DFT results

Within DFT-r2SCAN, the (101) facet of loellingite iron diarsenide (non-spin-polarized) is found to have a surface energy σ of 1.39 J/m2.
Within DFT-PBEsol, AsTe (No. 225) is found to have a line resistivity at 8 nm linewidth and 300 K (square cross-section) of 13.5 μΩ·cm.
HgCdSeS (R3m) (temperature: 300, mass of: Hg, mass: 112.4) was studied in Boltzmann equation in r2SCAN, with Hg's mass set to 112.4, where its Tr(κ_ph)/3 at T = 300 K from the phonon Boltzmann equation at the r2SCAN level, with one atomic species assigned a different mass equals 1.29 W/(m K), its largest principal value of the r2SCAN BTE lattice thermal conductivity tensor at 300 K with the mass of one element artificially altered equals 1.42 W/(m K), its r2SCAN BTE phonon thermal conductivity κ_ph in the direction of poorest heat conduction at 300 K, with one element assigned a different mass equals 1.03 W/(m K), its r2SCAN-BTE phonon thermal conductivity anisotropy factor (highest/lowest direction) at 300 K after changing the atomic mass of one element equals 1.38, its isotopically pure average lattice thermal conductivity at 300 K (r2SCAN, BTE, one element's mass changed) equals 1.30 W/(m K) and its r²SCAN BTE mode-averaged phonon linewidth normalized by frequency at 300 K with mass substitution on one element equals 6.99 %.
CaHg2Bi (No. 139) was studied in DFT-r2SCAN, where its compression modulus equals 43 GPa.
tin ditelluride (No. 164) was studied in DFT-r2SCAN, where its width of the photon-energy range with indefinite permittivity equals 0.00 eV, its C* (CIE L*C*h) equals 22, its lightness index L* equals 90, its a* (CIE 1976 L*a*b*) equals -1, its yellowness (b*) equals 22 and its smallest principal value of ħω_p equals 5.99 eV.
Within DFT-r2SCAN, Zr5Al (No. 65) is found to have a magnetization M of 0.00 μB/atom.
La2CdO4 (No. 227) was studied in r2SCAN's bands fitted to HSE06's (with spin-orbit coupling), where its HSE06 band gap of the underlying bands, including spin–orbit coupling equals 3.34 eV.
KInTe2 (No. 140) was studied in DFT-HSE06, where its volume per atom equals 35.4 Å³ per atom. As measured, it has a volume of 33.53 Å³/atom (diffraction).
Ti2Al4C5 (R-3m) was studied in r2SCAN, from the Fermi surface, where its mean plasma energy ħω_p equals 2.58 eV.
actinium nitride (No. 186) was studied in DFT-r2SCAN, where its compression modulus equals 80 GPa.
RbAlP (No. 12) was studied in DFT-HSE06, where its computed minimum direct band gap equals 1.61 eV.
Within DFT-HSE06, Sr5P8 (No. 12) (temperature: 600) is found to have a lattice contribution to the thermal conductivity at 600 K, maximum over all directions (Boltzmann transport, HSE06) of 1.18 W/(m K), an isotropic average of κ_l at 600 K in the absence of isotopic disorder (HSE06 Boltzmann transport calculation) of 1.09 W/(m K), a four-phonon scattering fraction for heat-carrying phonons at 600 K (BTE, HSE06) of 17.2 %, a phonon MFP at 50% of cumulative κ_L at 600 K from the HSE06 Boltzmann transport equation of 8.5 nm, an aa component of the lattice thermal conductivity tensor at 600 K (phonon Boltzmann equation, DFT-HSE06) of 1.07 W/(m K) and a κ_lat along the b axis at 600 K from the phonon Boltzmann equation in HSE06 of 1.04 W/(m K).
ZnAlON (No. 26) was studied in r2SCANh, where its magnetization M equals 0.00 μB/atom.
NdCuOTe (No. 129) was studied in DFT-HSE06 (remark: 4f levels left out), where its computed minimum direct band gap equals 2.60 eV.
Sr4V4O11 (No. 6) was studied in time-dependent r2SCAN, where its energy of the dominant peak in the electron energy-loss spectrum from time-dependent DFT equals 30.9 eV.
Ag2HgSnTe4 (No. 82) (gap: own, wavelength: 365, period: 100, width: 30, height: 150) was studied in Meep, on r2SCAN, where its WGP extinction ratio at 365 nm equals 20.3 dB and its transmission of the wire grid at 365 nm equals 69 %.
Within DFT-r2SCAN, the (100) facet of Co2GeAs (No. 14) (non-spin-polarized) is found to have an electron work function of 4.83 eV.
Within DFT-HSE06, KGd2AgS4 (No. 63) is found to have a computed minimum direct band gap of 2.35 eV.
Within r2SCAN+U, Sc4Cr2O9 (No. 165) is found to have a compression modulus of 198 GPa.
In2Te2S (No. 44) was studied in r2SCAN+rVV10, where its ρ equals 5.25 g/cm^3, its energy relative to competing phases equals 45 meV atom⁻¹ and its cohesive energy (E_coh) equals 3.17 eV/atom.
The (102) facet of Mg2CdZnO4 (No. 121) was studied in DFT-r2SCAN, where its VBM depth below vacuum equals 5.69 eV.
Zn3BeO4 (No. 121) was studied in DFT-r2SCAN, where its largest principal value of the r2SCAN BTE lattice thermal conductivity tensor at 300 K equals 23.68 W/(m K) and its lattice thermal conductivity enhancement on isotopic purification at 300 K (r2SCAN) equals 7.7 %.
Within r2SCAN with independent particles and HSE06's gap, Mg2SnSe4 (Pnma) (gap: HSE06, wavelength: 532, thickness: 500) is found to have a variation of the optical absorption onset with polarisation of 0.19 eV, an α at λ = 532 nm of 0.00 per μm, a theoretical maximum solar cell efficiency for a film 500 nm thick of 13.7 % and an IPA optical dielectric constant of 6.26.
Within PBEsol+DMFT at 600 K with no U on the anions and a fixed double counting, paramagnetic, from the conductivity under 0.5 eV, spinel Ni2CoO4 (No. 227) (double counting: fixed, bands: pbesol, kelvin: 600, wavelength: 5000) is found to have an effective plasma frequency ω_p from the DMFT optical spectral weight below 0.5 eV of 3.48 eV.
Within DFT-r2SCAN, Sc2Cu5Al5 (No. 187) is found to have a compression modulus of 113 GPa.
Within DFT-r2SCAN, Fe6IrSi (P4/mmm) is found to have a ρ of 9.54 g/cm^3, an energy relative to competing phases of 72 meV atom⁻¹, a cohesive energy (E_coh) of 5.11 eV/atom and a density of states at the Fermi level of 0.77 per eV per atom.
α-Ti (P63/mmc) was studied in phonons alone in r2SCAN, at 300 K, where its conduction-electron mean free path at 300 K calculated with r2SCAN plus any correction for spin-orbit interaction equals 2.8 nm and its ρ_ph(300 K) from r2SCAN with any SOC correction equals 46.88 μΩ·cm.
SiSeS (No. 14) was studied in r2SCAN+D4, where its lattice thermal conductivity along the a axis at 300 K from the Boltzmann transport equation with r2SCAN equals 1.17 W/(m K), its r2SCAN lattice thermal conductivity κ_L in the b direction at 300 K from the phonon Boltzmann equation equals 2.96 W/(m K), its phonon thermal conductivity along the c axis at 300 K from r2SCAN Boltzmann transport calculations equals 5.98 W/(m K), its Γ_4ph/Γ_total of heat-carrying phonons at 300 K (r2SCAN, BTE) equals 14.6 %, its mean free path above which phonons carry half of the heat at 300 K (Boltzmann transport, r²SCAN) equals 21.2 nm and its r2SCAN-BTE orientationally averaged lattice thermal conductivity at 300 K in the isotopically pure limit equals 3.32 W/(m K).
Within r2SCAN, for the best-conducting or the mean polarisation, inverse Heusler Fe2CoAl (remark: above a zero of ε1 at 1.24 eV that is too damped to count) is found to have a lowest plasmon resonance energy (max-conductivity or avg. polarization) of 17.04 eV.
Within the Bethe-Salpeter equation for an X-ray absorption spectrum (on r2SCAN's bands), tin(II) chloride fluoride (No. 62) is found to have a BSE-calculated cross-section σ at the first peak of the chlorine K-edge NEXAFS spectrum of 0.20 Mb.
SrYScTe4 (No. 10) was studied in DFT-HSE06, where its aa component of the lattice thermal conductivity tensor at 300 K (phonon Boltzmann equation, DFT-HSE06) equals 3.04 W/(m K), its κ_lat along the b axis at 300 K from the phonon Boltzmann equation in HSE06 equals 3.22 W/(m K), its HSE06 κ_ph(300 K) along the crystallographic c axis from the Peierls–Boltzmann equation equals 1.86 W/(m K), its phonon MFP at 50% of cumulative κ_L at 300 K from the HSE06 Boltzmann transport equation equals 19.3 nm, its isotropic average of κ_l at 300 K in the absence of isotopic disorder (HSE06 Boltzmann transport calculation) equals 2.66 W/(m K) and its four-phonon scattering fraction for heat-carrying phonons at 300 K (BTE, HSE06) equals 6.6 %.
Cu2BeGeS4 (No. 82) (gap: HSE06, wavelength: 589, thickness: 500) was studied in r2SCAN with independent particles and HSE06's gap, where absorption reaches 1 per μm (remark: by direct transitions alone, 0.24 eV above the indirect gap), where its E(α = 1 μm⁻¹) equals 2.59 eV.